Simulation summary

Formula, Space group, System, measured, Functional, Remark, Result
TaAu, Cmme, -, -, LAK, -, density of states within about 0.2 eV of the Fermi energy 0.695 states/eV per atom; mean magnitude of the group velocity on the Fermi surface 4.979 10⁵ m/s
nitratine (NaNO3), R-3c, -, "volume 12.48 Å³/atom (293 K, diffraction)", MACE-MPA-0 (machine-learned potential), -, atomic volume 13.3 Å^3/atom
ZnHg2O3, Cc, -, -, DFT-PBEsol, -, formation energy from the elements -0.63 eV/atom
cubic perovskite barium titanium oxide, -, -, "density 6.017 g/cm³ (cubic, above 393 K), a = 4 Å (cubic perovskite, high-temperature paraelectric phase)", hybrid DFT (HSE06), -, crystal density 6.156 g/cm^3; nearest-neighbor distance averaged over all atoms 2.153 Å; a 3.977 Å; mean distance between the titanium site and the 6 closest atoms 1.988 Å
hexagonal perovskite cesium trichlorovanadate(II), -, -, "a = 7.23, c = 6.03 Å (hexagonal, CsNiCl3 type)", hybrid DFT (HSE06), not the ground state, a 7.358 Å; c 6.261 Å; crystal density 3.283 g/cm^3; nearest-neighbor distance averaged over all atoms 2.737 Å
Co2Cd2Ge, P-3m1, -, -, DFT-PBEsol, -, C33 148.7 GPa; C44 60.67 GPa; Poisson's ratio νH in the Hill approximation 0.325; polycrystalline longitudinal sound velocity 4.598 km/s; transverse elastic wave velocity in the polycrystal 2.341 km/s; Debye temperature from elastic constants 313.5 K
WRu2Ni, I4/mmm, -, -, DFT (r2SCAN), -, atomic volume 13.4 Å^3/atom
BaRhAg2, R3m, -, -, DFT-PBEsol, -, formation energy from the elements -0.04 eV/atom
SrAl2Te4, P4/nbm, -3% equibiaxial strain in (110), -, DFT-PBEsol, -, strain energy 12.90 meV per atom; mean in-plane stress σ∥ (positive = tensile) -2.269 GPa
Li2GeF6 (lithium hexafluorogermanate), P-31m, -, -, DFT (LDA), -, average high-frequency dielectric constant 2.185; orientationally averaged refractive index in the long-wavelength limit 1.478; refractive index difference ne − no 0.001
Hf2RhCu3, P4mm, -, -, DFT-PBEsol, without LO-TO splitting, top zone-centre optical mode 206 cm-1
MgZnIn4O8, F-43m, -, -, PET-OMAD-S (machine-learned potential), -, atomic volume 12.8 Å^3/atom
Sr2Ir2GaSi, P4mm, -, -, DFT (r2SCAN), -, crystal density 7.825 g/cm^3; nearest-neighbor distance averaged over all atoms 2.683 Å; a 4.242 Å; c 7.754 Å; mean distance between the silicon site and the 4 closest atoms 2.392 Å
Ta5Al, Cmmm, -, -, HISS, -, calculated band gap 0.00 eV
ScZr2HgN, P4/mmm, -, -, SG4, -, formation energy from the elements -1.05 eV/atom
K3Na3Sb2AsH3, R3, -, -, SOGGA, doubtful, average high-frequency dielectric constant 6.083; orientationally averaged refractive index in the long-wavelength limit 2.466